Formula  Space group  System  experimental value  Method  Remark  Result
NaAsNF  R3m  -  -  PBE+D3(BJ)  -  energy of formation -0.96 eV per atom
In₄P₂AsSb  Cm  -  -  r²SCAN  -  shear modulus (Hill average) 28.57 GPa; Young's modulus (Hill average) 73.45 GPa; Poisson's ratio (Hill average) 0.286; Vickers hardness (empirical estimate) 4.313 GPa; longitudinal speed of sound in a polycrystal 4.279 km/s; transverse speed of sound in a polycrystal 2.344 km/s
TaNb3N4  Pm  +1% uniaxial strain along [010]  -  PET-OMat-S (machine-learned potential)  -  volume 13.3 Å³ per atom
Mo₄S₇Se  P3m1  -  -  GLLB-SC  doubtful  mean electron mass 0.66 electron masses
Co₆PtNi  P6̄m2  ε_[112̄0] = +2%, uniaxial  -  PBEsol  -  volume 11.1 Å³ per atom
cubic CsPbBr3  Pm-3m  -  CsPbBr3 (Pnma): hole mass = 0.26 m_e (angle-resolved photoelectron spectroscopy)  LDA  -  hole mass (harmonic mean over directions) 0.103 m_e
Mg2Zn3O5  I-4m2  +0.75% uniaxial strain along [001]  Zn0.6Mg0.4O (alloy, wurtzite, P63mc): optical gap = 4.35 eV (film, 298 K, direct-gap plot, excitonic edge, barrier layer, optical transmittance)  LDA  -  calculated smallest direct gap 1.270 eV
gallium monoselenide  -  two-dimensional (2D) nanosheet  -  PBEsol  -  calculated band gap 2.07 eV
Li₂ScTaS₄  P2/m  ε_[010] = -3%, uniaxial  -  PET-MAD-S 1.6 (machine-learned potential)  -  energy relative to the unstrained cell 6.949 meV/atom; uniaxial stress, positive in tension -4.424 GPa
HfTaSe2Te2  -  sheet  -  PBEsol  doubtful  work function 4.44 eV
MoWRh₃Co₃  P4̄m2  -  -  PBE  -  density of states within about 0.2 eV of the Fermi level 0.816 states/eV per atom; spin polarisation near the Fermi level -0.84 %; largest spin moment on one atom 0.659 μB
zirconium(IV) silicate  Cmmm  -  ZrSiO4 (I41/amd): shear modulus = 109.3 GPa (single crystal, 295 K, Voigt-Reuss-Hill average of measured adiabatic elastic constants); ZrSiO4 (zircon, I41/amd): Young's modulus = 172 GPa (approximate)  PBE  -  shear modulus (Hill average) 121.0 GPa; Young's modulus (Hill average) 309.0 GPa